DFT results

## α-GeSe (space group Pnma, orthorhombic)
r2SCAN+rVV10 results
lattice constant a: 11.00 Å
lattice constant b: 3.801 Å
c-axis lattice parameter: 4.549 Å
experiment: a = 10.842, b = 3.839, c = 4.395 Å (295 K, powder XRD, on the paper's own axes)

## Ga5AlPSb5 (space group P1, triclinic), arsenic-on-antimony substitution (site 5 of 5), 1/10 substitution
r2SCAN results
lattice constant a: 4.237 Å
lattice constant b: 7.345 Å
c-axis lattice parameter: 11.18 Å
mean dopant–neighbour distance over the 4 closest atoms: 2.484 Å
relative variation of the volume per atom: -2.267 %